Calculated properties

We ran r²SCAN on cubic Ni4PdTi in No. 216 (-1.2% uniaxial strain parallel to [001]) and found that its density of states within about 0.2 eV of the Fermi energy is 0.954 states/eV per atom, its E_strained − E_unstrained is 1.398 meV atom⁻¹ and its uniaxial stress (tension positive) is -2.984 GPa.
We ran MACE-MPA-0 (machine-learned potential) on orthorhombic ZnSiSbP in No. 24 (remark: without LO-TO splitting) and found that its highest optical phonon frequency at Γ is 379 1/cm.
When Rb2Na2Pb4SbAs3 in Cm (+2% biaxial strain in the (001) plane, other dimensions held) is calculated with MS0, the computed lowest direct band-gap energy E_dir is 0.631 eV.
When monoclinic Cd3Au8 in No. 12 (with the lattice vectors of Au8Ag3) is calculated with TM, the density of states within about 0.4 eV of the Fermi energy is 0.281 states/eV per atom.
When Si3GeSn2 in P3m1 is calculated with GFN1-xTB (tight binding), the average volume per atom is 25.6 Å³/atom.
Experimentally, unstrained WSi2 (I4/mmm) has a volume of 13.48 Å³/atom (diffraction). When WSi2 in Pnma (-1.6% biaxial strain in the (001) plane) is calculated with PBEsol, the average volume per atom is 13.7 Å³/atom.
We ran HSE06 on tetragonal TiRb2BrCl5 in No. 107 (+2.25% [110] uniaxial strain, lateral dimensions fixed) and found that its mean distance to the closest neighbouring atom is 2.646 Å, its shortest Ti nearest-neighbour distance is 2.330 Å and its distance from Ti to its farthest first-shell neighbor is 2.532 Å.
When cubic CdBa2SeO6 in No. 225 is calculated with SCAN, the average volume per atom is 13.7 Å³/atom.